When PdAuSn (No. 216) is calculated with revTPSS, the DOS near EF (about ±0.2 eV) is 0.465 states/eV per atom and the mean carrier speed at the Fermi energy is 9.527 10⁵ m/s. When ZnAlGaSe3Te (P1) is calculated with LDA, the formation enthalpy is -0.6 eV atom⁻¹. We ran EAM (force field) on Ta10AgAu (C2/m) (remark: doubtful: it relaxed to a cell whose proportions differ from the given one's by over 8%; without LO-TO splitting) and found that its top zone-centre optical mode is 180 cm^-1. When In2Ga2Sb3As (P3m1) (-3% biaxial strain in the (0001) plane) is calculated with PBEsol, the V/N is 29 Å³/atom. When LaCuSe2 (No. 166) is calculated with rev-vdW-DF2, the V/N is 34 Å³/atom. In the lab, LaCuSe2 (P21/c) shows a volume of 23.06 Å³/atom (diffraction). When ScInZnSe3 (No. 63) ((010) biaxial strain, ε = +2%) is calculated with r²SCAN, the length of lattice vector a is 4.018 Å, the lattice parameter b is 14.28 Å, the lattice parameter c is 10.64 Å, the volumetric mass density is 5.027 g cm⁻³, the ⟨dNN⟩ is 2.637 Å and the shortest Se nearest-neighbour distance is 2.425 Å. We ran PBEsol+D3(BJ) on BCl3 (No. 176) (P = 3 GPa) (remark: without LO-TO splitting) and found that its top zone-centre optical mode is 936 cm^-1. We ran r2SCAN+D3(BJ) on VNIBr3 (P-1) (remark: doubtful: it relaxed to a cell whose proportions differ from the given one's by over 8%) and found that its hole effective mass (harmonic mean over directions) is 1.464 m₀, its shear modulus (VRH average) is 6.47 GPa, its E_Hill is 16.75 GPa and its Poisson's ratio (Hill) is 0.294. We ran r²SCAN on GaB3AsBi3 (No. 8) and found that its formation enthalpy is 0.5 eV atom⁻¹. We ran r2SCAN+SOC on Al2SbAs (No. 123) (+1.2% [110] uniaxial strain) and found that its V/N is 21 Å³/atom. When ZrMoSe4 (P-6m2) is calculated with rVV10, the formation enthalpy is -0.8 eV atom⁻¹. When Nb4Li3 (No. 191) is calculated with HSE06, the lowest q = 0 optical phonon frequency ν_opt (minus sign if imaginary) is -132.2 cm^-1. When RhCu2Al (No. 216) is calculated with PBEsol, the lowest q = 0 optical phonon frequency ν_opt (minus sign if imaginary) is 161.8 cm^-1. We ran SevenNet-0 (machine-learned potential) on InAlGa2O6 (No. 8) and found that its V/N is 11 Å³/atom. When tetragonal SiS2 (I-42d) (-0.8% biaxial strain in the (001) plane) is calculated with LDA, the E_strain is 0.162 meV per atom and the direction-averaged in-plane stress σip (positive for tension) is -0.160 GPa. We ran r²SCAN on CsRhS2 (No. 71) and found that its volumetric mass density is 4.253 g cm⁻³, its ⟨dNN⟩ is 2.571 Å, its length of lattice vector a is 5.324 Å, its lattice parameter b is 7.138 Å, its lattice parameter c is 12.32 Å and its Rh–neighbour distance averaged over the 4 closest atoms is 2.270 Å.